DFT results

## ordered Mg0.25Cd0.75S0.5Se0.5 (Cm)
PBEsol results
bulk modulus B_0: 56 GPa

## zinc-blende HgSe (F-43m), Bi substituting for Se, 1 in 16
AM05 results
calculated E_LUMO − E_HOMO: 0.000 eV

## β-NiS (11-20), 4.7 Å thin film
LDA results
electronic DOS in a window of about ±0.2 eV centered on the Fermi energy: 0.716 states/eV per atom

## cubic BaZrO3 (Pm-3m), Sb_Zr defect, sublattice concentration 1/7
PBE results
net spin magnetization integrated over the cell: 1 μ_B
highest spin moment of any atom: 0.167 μ_B

## β-HgS (1 1 0), 18.7 Å thin film
PBEsol results
remark: doubtful: the gap is so narrow that the bands may be crossed or inverted
calculated minimum vertical band gap: 0.147 eV
observed: HgS (F-43m): optical gap 0.54 eV (film, absorption edge from transmission and reflection)

## L10 NiFe (1 0 1) (P4/mmm), 8.2 Å thin film
PBE results
avg. NN distance r_NN: 2.476 Å
film thickness measured between the outermost atomic centers: 6.146 Å
separation of the closest pair of atoms: 2.471 Å

## C15 ZrCo2 (Fd-3m)
LDA (VWN) results
electronic DOS in a window of about ±0.4 eV centered on the Fermi energy: 1.268 states/eV per atom

## InGaMgO4 (R3m), Pb substituting for In, 1 in 4
r2SCAN results
unit-cell edge length a: 3.370 Å
c: 25.37 Å
average of the 6 shortest interatomic distances from the doping site: 2.325 Å
volumetric strain based on volume per atom: 2.349 %

## Hf2ZrTiO8 (C222), N substituting for O (next to 1 Hf, 1 Ti and 1 Zr), 1 in 32
PBEsol results
substitution energy E_sub: 5.3 eV

## ordered Ga0.5Al0.5 (R-3m)
optB86b-vdW results
remark: doubtful: it includes the strain energy of another functional's geometry
ΔE_f: 0.0 eV/atom

## Ge3 Li1 Sr2 (Pnnm), Li_Ge^{0} defect (4-fold site), 48-atom host supercell
PBEsol results
average outward displacement of the defect's nearest neighbors: 0.084 Å
displacement d_max of the most displaced host atom: 0.192 Å

## fluorite-type LuH2 (1 1 0) (Fm-3m), 3.5 Å thin film
PET-OMat-S (machine-learned potential) results
surface energy σ: 1.1 J m-2

## Hf2TiCN2 (I4/mmm), (001) surface, 6.9 Å film
PBE results
electronic DOS in a window of about ±0.2 eV centered on the Fermi energy: 0.313 states/eV per atom

## O6 Sr2 Ta1 Ti1 (P4/mmm), Bi_Sr defect, x_Bi = 25%
r2SCAN results
unit-cell edge length a: 4.002 Å
c: 8.002 Å
average of the 12 shortest interatomic distances from the doping site: 2.828 Å
volumetric strain based on volume per atom: 1.283 %

## Ge1 O4 Ti1 (Imm2)
rigid-ion Morse (force field) results
V/N: 16 Å3/atom

## Bi2 S3 (R-3m), nanosheet, 3-layer stack
rev-vdW-DF2 results
ionisation energy: 6.2 eV